| crystal | symmetry | case | method | remark | result | expt. |
|---|---|---|---|---|---|---|
| rhombohedral Al<sub>2</sub>ScRb<sub>3</sub>Sb<sub>3</sub>H<sub>3</sub> | R3, #146 | - | DFT (PBEsol) | - | bulk modulus K 24 GPa | - |
| monoclinic Zn<sub>2</sub>Cd<sub>2</sub>Mg<sub>2</sub>TeSe<sub>5</sub> | Pm, #6 | - | hybrid DFT (HSE06) | - | computed band gap 1.85 eV | - |
| trigonal Al<sub>2</sub>In<sub>2</sub>NSb<sub>3</sub> | P3m1, #156 | - | PET-MAD-S 1.6 (machine-learned potential) | - | C44 20.55 GPa; VRH Poisson's ratio 0.329; empirically estimated Vickers hardness 3.226 GPa; longitudinal wave velocity of the polycrystalline aggregate 4.057 km/s; polycrystalline transverse sound velocity 2.046 km/s; Debye temperature derived from elastic moduli 227.8 K | - |
| orthorhombic AlInYLa | Imm2, #44 | - | r2SCAN+SOC | - | average volume per atom 27.2 A^3/atom | - |
| tetragonal strontium selenate (SrSeO<sub>4</sub>) | I4<sub>1</sub>/a, #88 | - | PET-MAD-S 1.6 (machine-learned potential) | - | average volume per atom 13.9 A^3/atom | SrSeO4 (P21/c): volume 14.52 Å³/atom (diffraction) |
| VFe4Pd | F-43m | on the lattice of NbFe4Pd | vdW-DF-cx | doubtful | total magnetic moment per atom 1.17 μB per atom | - |
| orthorhombic Al<sub>3</sub>GaN<sub>3</sub>P | Amm2, #38 | -0.5% strain applied along the [010] axis | DFT (r2SCAN) | - | cell length a 3.293 Å; b-axis lattice constant 6.665 Å; unit cell dimension c 9.263 Å; calculated density 3.654 g/cc; mean nearest-neighbor separation 1.982 Å; smallest first-neighbour distance of phosphorus 2.172 Å | - |
| trigonal IrLaPoO<sub>6</sub> | P312, #149 | - | DFT (r2SCAN) | - | E<sub>f</sub> -1.71 eV atom⁻¹ | - |
| La3GaC | Pm-3m | - | HSE03 | - | VRH Poisson's ratio 0.219; longitudinal wave velocity of the polycrystalline aggregate 4.361 km/s; polycrystalline transverse sound velocity 2.616 km/s; Debye temperature derived from elastic moduli 283.6 K | - |
| trigonal LaBaNaBr<sub>6</sub> | P3, #143 | - | DFT (r2SCAN) | - | computed band gap 3.49 eV | - |
| tetragonal InCuMg<sub>2</sub>S<sub>4</sub> | I-42m, #121 | - | DFT (LDA) | - | E<sub>f</sub> -1.04 eV atom⁻¹ | - |
| tetragonal ZnVSe<sub>2</sub> | P-4m2, #115 | - | DFT (LDA) | - | total magnetic moment per atom 0.00 μB per atom | - |
| trigonal K<sub>2</sub>H<sub>2</sub>IBr<sub>3</sub> | P3m1, #156 | - | HSE06+BSE | - | ground-state direct-exciton binding energy 1.388 eV; refractive index n at 589 nm with electron-hole interaction 1.854 | - |
| monoclinic ZnSn<sub>2</sub>HgS<sub>4</sub> | C2/m, #12 | - | DFT (PBEsol) | - | mean distance d<sub>avg</sub> of the 6 nearest atoms from the S site 2.803 Å | - |
| MgNbRuIr | F-43m | - | DFT (PBEsol) | - | longitudinal wave velocity of the polycrystalline aggregate 5.682 km/s; polycrystalline transverse sound velocity 3.091 km/s; Debye temperature derived from elastic moduli 416.6 K | - |
| orthorhombic AlGaMn<sub>4</sub> | Cmmm, #65 | biaxially strained by -3.6% in the (001) plane | hybrid DFT (HSE06) | - | average volume per atom 10.7 A^3/atom | - |
| CoPtNi2N | P4/mmm | - | DFT (PBEsol) | not the ground state | bulk modulus K 256 GPa | - |
| monoclinic Zn<sub>3</sub>HgS<sub>2</sub>Se<sub>2</sub> | Pm, #6 | - | PET-MAD-S 1.6 (machine-learned potential) | - | E<sub>f</sub> -0.75 eV atom⁻¹ | - |
| Pb4GeS4Se | R3m | - | hybrid DFT (HSE06) | - | calculated density 7.106 g/cc; mean nearest-neighbor separation 2.856 Å; cell length a 4.159 Å; unit cell dimension c 51.88 Å; mean distance d<sub>avg</sub> of the 6 nearest atoms from the Ge site 2.838 Å | - |
| orthorhombic Ag<sub>5</sub>Ni | Cmmm, #65 | biaxially strained by -0.75% in the (001) plane | MACE-MPA-0 (machine-learned potential) | - | lowest q = 0 optical phonon frequency ν<sub>opt</sub> (minus sign if imaginary) 85.80 1/cm | - |
| NbCo4Al | F-43m | -0.75% uniaxial strain along [001] | MACE-MPA-0 (machine-learned potential) | without LO-TO splitting | highest-frequency Γ mode without LO–TO splitting 341 1/cm | - |
| cubic V<sub>2</sub>WZr | Fm-3m, #225 | - | DFT (PBEsol) | - | bulk modulus K 187 GPa | - |
| TiPd2 | I4/mmm | -3% uniaxial strain along [001], other dimensions held | PET-MAD-S 1.6 (machine-learned potential) | - | total energy per atom referenced to zero strain 10.73 meV per atom; axial stress under uniaxial loading (tensile positive) -7.949 GPa | - |
| trigonal Ga<sub>2</sub>In<sub>2</sub>As<sub>3</sub>Sb | P3m1, #156 | +1.6% axial strain along [1-100] at fixed cross-section | DFT (r2SCAN) | - | lowest q = 0 optical phonon frequency ν<sub>opt</sub> (minus sign if imaginary) 31.43 1/cm | - |